Computed values

r²SCAN+SOC predicts that tetragonal perovskite SrRuO₃ (I4/mcm) (uniaxially strained by -1% along [001]) has a theoretical bandgap of 0.00 eV. As measured, unstrained SrRuO3 (Pnma) has a band gap of 0 eV (a metal, no gap).
PBEsol gives Zr₆WPt (I4/mmm) (uniaxially strained by -2.4% along [110]) a theoretical bandgap of 0.00 eV.
HSE06 gives ordered In₀.₅Ga₀.₅Sb (P4̄m2) (3/3 superlattice) a theoretical bandgap of 0.44 eV. In the lab, In0.5Ga0.5Sb (alloy, F-43m) shows a band gap of 0.43 eV.
r²SCAN+SOC predicts that Sn₅C (P3m1) has a theoretical bandgap of 0.00 eV.
r²SCAN+SOC predicts that Hf₃S₃SeTe₂ (P31m) has a theoretical bandgap of 0.22 eV.
mBJ gives NaLi2AcP2 (P-3m1) a theoretical bandgap of 1.53 eV.
GFN1-xTB (tight binding) predicts that 1T-NbSe2 (P-3m1) (at 4 GPa) has a theoretical bandgap of 0.00 eV. In the lab, NbSe2 (P63/mmc) at ambient pressure shows a band gap of 0 eV (a metal, no gap).
HSE06 predicts that NiGa₂O₄ (P3̄m1) (remark: doubtful) has a theoretical bandgap of 1.09 eV. Experiment gives NiGa2O4 (alloy, Fd-3m) a band gap of 3.8 eV (film, spectroscopic ellipsometry).
r²SCAN0 gives ordered Ga₀.₂₅Al₀.₇₅P₀.₂₅As₀.₇₅ (Cm) (-1.5% (010) biaxial strain, out-of-plane dimension fixed) a theoretical bandgap of 2.84 eV.
HSE06 gives Pt₇Ni₂ (P3̄1m) (external pressure of 2.5 GPa) a theoretical bandgap of 0.00 eV.
evGW0@r²SCAN predicts that BaCaHf2O6 (Imm2) (on the lattice of SrCaHf2O6) has a theoretical bandgap of 6.19 eV.
PBE0 gives half-Heusler TiIrAs (-0.5% biaxial strain parallel to (001)) a theoretical bandgap of 2.26 eV.